Simulation summary

formula	symmetry	case	theory	remark	result	experiment
hexagonal Ru3Mo	P-6m2, no. 187	uniaxial strain ε = +1.5% along [11-20]	GGA-PBE	-	lattice parameter c 8.710 Å; mass density 11.57 g/cc; mean nearest-neighbor separation 2.676 Å; shortest Mo nearest-neighbour distance 2.732 Å; distance from Mo to its farthest first-shell neighbor 2.784 Å; mean transverse strain ε_trans -0.422 %	-
tetragonal ordered Mg0.5Hg0.25Zn0.25O	P4/mmm, no. 123	+1.5% biaxial strain parallel to (100)	r²SCAN	-	lattice parameter c 4.533 Å; mass density 6.932 g/cc; mean nearest-neighbor separation 2.200 Å; shortest Mg nearest-neighbour distance 2.200 Å; distance from Mg to its farthest first-shell neighbor 2.274 Å; ε⊥ (normal to the (100) plane) -1.810 %	-
Lu3Si2F	P-4m2	-	GGA-PBEsol	doubtful	lattice parameter c 9.452 Å	-
tetragonal RuTiSr2O6	I4/m, no. 87	-3.6% biaxial strain parallel to (100)	GGA-PBE	-	lattice parameter c 7.636 Å; mass density 5.924 g/cc; mean nearest-neighbor separation 2.081 Å; shortest O nearest-neighbour distance 1.891 Å; distance from O to its farthest first-shell neighbor 1.976 Å; ε⊥ (normal to the (100) plane) 3.047 %	-
rhombohedral Cr3Li2TeO8	R-3m, no. 166	+1.5% biaxial strain parallel to (10-10)	GGA-PBEsol	-	lattice parameter c 15.39 Å; mass density 4.593 g/cc; mean nearest-neighbor separation 1.994 Å; shortest O nearest-neighbour distance 1.975 Å; distance from O to its farthest first-shell neighbor 2.176 Å; ε⊥ (normal to the (10-10) plane) -1.041 %	-
wurtzite InSb	-	+2.4% biaxial strain parallel to (11-20)	GGA-PBE	-	lattice parameter c 7.854 Å; mass density 5.269 g/cc; mean nearest-neighbor separation 2.879 Å; shortest Sb nearest-neighbour distance 2.879 Å; distance from Sb to its farthest first-shell neighbor 2.918 Å; ε⊥ (normal to the (11-20) plane) -1.485 %	InSb (P63mc): a = 4.571, c = 7.522 Å (nanostructure, X-ray diffraction); unstrained InSb (F-43m): density 5.775 g/cm³ (298 K)
O1-NiO2	P-3m1	-1.5% biaxial strain in the (0001) plane	PBE+D3(BJ)	doubtful	lattice parameter c 4.451 Å	-
tetragonal NiPtSi2	P4mm, no. 99	uniaxial strain ε = +1% along [100]	r²SCAN	-	lattice parameter c 4.828 Å; mass density 9.828 g/cc; mean nearest-neighbor separation 2.346 Å; shortest Ni nearest-neighbour distance 2.295 Å; distance from Ni to its farthest first-shell neighbor 2.833 Å; mean transverse strain ε_trans -0.381 %	-